In experiments on CO2 (Pa-3), the volume is 14.82 Å³/atom (150 K, diffraction). vdW-DF gives CO2 (space group P42/mnm) an atomic volume of 14.7 Å³ per atom.
rev-vdW-DF2 gives AgS2TaO7 (space group Cmcm) (-0.8% (100) biaxial strain) an atomic volume of 13.7 Å³ per atom.
PET-OMat-S (machine-learned potential) predicts that Ni2AuSn4 (space group R-3m) (pressurized to 16 GPa) has an atomic volume of 17.8 Å³ per atom.
In experiments on unstrained TiRh (P4/mmm), the volume is 14.95 Å³/atom (diffraction). r²SCAN-L gives TiRh (space group P4/mmm) (-2% biaxial strain in the (001) plane) an atomic volume of 14.6 Å³ per atom.